{"compound": "CrRuO4", "space_group": "I41md", "method": "r²SCAN+U", "largest site-resolved magnetic moment [Bohr magnetons]": 2.22, "saturation magnetization [T]": 0.00, "spin polarization ratio at the Fermi energy (absolute value) [%]": 100}
{"compound": "Ca2ZnIrO6", "space_group": "P21/c", "method": "DFT (r2SCAN)", "shear modulus μ [GPa]": 61, "modulus of elasticity [GPa]": 162}
{"compound": "Mn2F5", "space_group": "Cmcm", "method": "r²SCAN+U", "computed VBM–CBM gap [eV]": 0.73}
{"compound": "Li7Mn20O40", "space_group": "Cm", "method": "r²SCAN+U", "computed VBM–CBM gap [eV]": 0.86}
{"compound": "Cs2Ni3Te4", "space_group": "Ibam", "method": "r²SCAN+rVV10", "volume per atom [Å3/atom]": 29.6}
{"compound": "AlMo3O6", "space_group": "Pna21", "method": "DFT (r2SCAN)", "largest site-resolved magnetic moment [Bohr magnetons]": 0.88, "saturation magnetization [T]": 0.00, "spin polarization ratio at the Fermi energy (absolute value) [%]": 0.00, "E(lowest non-FM order) − E(FM) [meV per magnetic atom]": -84}
{"compound": "BiCu4O3", "space_group": "P-1", "method": "r²SCAN+rVV10", "mass density [g/cm3]": 7.74, "formation energy with respect to competing phases [meV/atom]": 209, "cohesive energy [eV per atom]": 3.98, "density of states at the Fermi energy [per eV per atom]": 0.13}
{"compound": "Li2Se", "space_group": "I4/mmm", "method": "hybrid DFT (HSE06)", "computed smallest valence-to-conduction band separation at the same k-point [eV]": 3.69, "bandgap calculated with spin–orbit coupling (SOC) [eV]": 3.38}
{"compound": "VCu3P2", "space_group": "Pmc21", "method": "r²SCAN+rVV10", "mass density [g/cm3]": 6.41, "formation energy with respect to competing phases [meV/atom]": 146, "cohesive energy [eV per atom]": 4.29, "density of states at the Fermi energy [per eV per atom]": 0.28}
{"compound": "chalcopyrite CuGaSe2", "method": "DFT (r2SCAN)", "volume per atom [Å3/atom]": 21.8, "measured": "volume = 21.76 Å³/atom (293 K, diffraction)"}
{"compound": "GdZn3O4", "space_group": "P3", "method": "DFT (r2SCAN)", "volume per atom [Å3/atom]": 13.3}
{"compound": "ZrAs2Se5", "space_group": "C2/m", "method": "r²SCAN+rVV10", "volume per atom [Å3/atom]": 24.6}